r2SCAN+U predicts that MnSnTeO₆ (P321) has an energy of formation of -1.69 eV/atom.

r2SCAN+rVV10 predicts that Sc₂BiTe (P6₃/mmc) has a shear modulus of 39 GPa and a Young's modulus of 99 GPa.

DFT (r2SCAN) gives the (001) surface plane of NbB₃ (C2/c) an adsorption energy of H by r2SCAN of -0.657 eV.

the study of doping limits (r2SCAN, against HSE06's band edges) predicts that M'-type lutetium tantalate has a n-type doping limit below the conduction-band bottom of 0.48 eV and a p-type doping limit above the valence-band top of 1.28 eV.

r2SCAN+rVV10 predicts that LiNbO3-type ZnGeO3 (R3c) has a volume of 9.4 Å³/atom.

r2SCAN, from the Fermi surface gives ErPt2Cu (P4/mmm) a mean plasma frequency of 3.81 eV.

hybrid DFT (HSE06) gives K2NiF4-type K₂MgF₄ a calculated least direct gap of 9.10 eV.

DFT (r2SCAN) predicts that CaNiAl4 (Cmcm) has a spin polarisation of the current, negative for the minority spin of 0.00 %, a lowest plasma frequency of any direction of 3.84 eV, a highest plasma frequency of any direction of 6.22 eV, a resistivity times mean free path of 14.8 10⁻¹⁶ Ω m², a resistivity times mean free path, along the best axis of 10.6 10⁻¹⁶ Ω m² and a resistivity times mean free path, along the worst axis of 23.7 10⁻¹⁶ Ω m².

r2SCAN+D4 predicts that the (31-2) surface plane of AsSe₂ (C2/m) has a surface energy of 0.17 J/m2.

r2SCAN, against HSE06's band edges gives Cr on Y's site in Ba2Y2O5 (C2/m) a defect's donor level, below the conduction-band bottom of 1.84 eV, a defect's acceptor level, above the valence-band top of 3.26 eV and a defect's deepest level, from the nearer band edge of 1.84 eV.

hybrid DFT (HSE06) gives Rb2MgGeTe4 (I-42m) a calculated least direct gap of 1.72 eV and a calculated band gap with spin-orbit coupling of 1.35 eV.

DFT (r2SCAN) predicts that MnFe₃Al₄ (I4/mmm) has a shear modulus of 57 GPa and a Young's modulus of 147 GPa.

DFT (r2SCAN) gives Co2TaAl (Fm-3m) a largest atomic moment of 1.18 μB, a magnetisation of 0.45 T, a size of the spin polarisation at Fermi level of 100 % and a lead of parallel spins over the best other order of 131 meV per magnetic atom. As measured, it has an ordered moment of 0.75 μB (for Co) and a saturation moment per atom of 0.375 μB.

DFT (r2SCAN) predicts that NbPd₆Ag (P4/mmm) has a volume of 15.4 Å³/atom.

hybrid DFT (HSE06) gives BaGa₂GeS₆ (BGGS) (P1) a calculated least direct gap of 3.91 eV and a calculated band gap with spin-orbit coupling of 3.83 eV. In experiments on BaGa2GeS6 (trigonal, R3), the band gap is 3.26 eV.

DFT (r2SCAN) predicts that Hf6CN2 (P-31m) has a net moment of 0.00 μB/atom.